Calculated properties

At the AFQMC level, zinc-blende GaP (F-43m) shows a K0 of 98 GPa. Experimentally, GaP (F-43m) has a bulk modulus of 88.2 GPa (300 K, from measured elastic constants).
At the PET-OMat-S (machine-learned potential) level, TiZnSb (P4/nmm) shows a K0 of 75 GPa.
At the PBEsol level, Sc6Al2O (Fm-3m) shows a K0 of 84 GPa.
According to PBEsol, Sc6AlSnC2 (Fm-3m) has a K0 of 108 GPa.
At the PET-OMAD-S (machine-learned potential) level, In2BiAs (I-42d) shows a K0 of 42 GPa.
At the PET-OMat-S (machine-learned potential) level, KNa2P (Pmmn) shows a K0 of 16 GPa.
According to PET-OMAD-S (machine-learned potential), Ga2SSe2 (Imm2) has a K0 of 30 GPa.
According to PBEsol, ordered In0.2Al0.8As0.4Sb0.6 (Cm) has a K0 of 57 GPa.
At the HSE06 level, BaAu (R-3m) shows a K0 of 19 GPa.
According to HSE06, Sc2PbZrO6 (R3) has a K0 of 154 GPa.
According to SevenNet-0 (machine-learned potential), In2GaAl2N5 (R3m) has a K0 of 162 GPa.
According to LDA, TiRhP (F-43m) has a K0 of 199 GPa.
At the PET-OMat-S (machine-learned potential) level, Ni6GaAs (P4/mmm) shows a K0 of 181 GPa.
According to MACE-MPA-0 (machine-learned potential), Sc4In2O (I4/mmm) has a K0 of 65 GPa.
At the PBEsol level, CaMg2Al2Se6 (P1) shows a K0 of 31 GPa.
According to HSE06, Ag2ZnBr4 (I-4) has a K0 of 12 GPa.